First-principles data

According to PET-OMat-S (machine-learned potential), a neutral aluminum-site vacancy (VAl) (next to 12 Al) in CuAl₃ [P-3m1] (supercell of 36 atoms, under copper-rich conditions) has a defect formation energy of 0.41 eV.
According to GGA-PBE, a nitrogen substitutional on oxygen (NO) (next to 3 La and 1 Lu) in La₂Y₂Lu₂O₉ [P3m1] (1 out of 27) has a calculated widest DOS gap near the Fermi level EF of 3.354 eV and a calculated gap between the highest occupied and lowest unoccupied levels of 0.000 eV.
At the PET-OMAD-S (machine-learned potential) level, a neutral antimony-site vacancy (VSb) (next to 6 Te) in a sheet of GeSb₂Se₂Te₂ (pure-element reservoirs, 28-atom supercell) shows a defect formation energy of 0.60 eV.
At the PBE0@PBE level, CdZnSSe(11-20) surface [P3m1] (4.1 Å thick layer) shows a calculated Eg of 4.17 eV. Experiment gives Cd0.5Zn0.5S0.5Se0.5 (wurtzite, P63mc) a band gap of 2.43 eV (film, 300 K, optical transmission).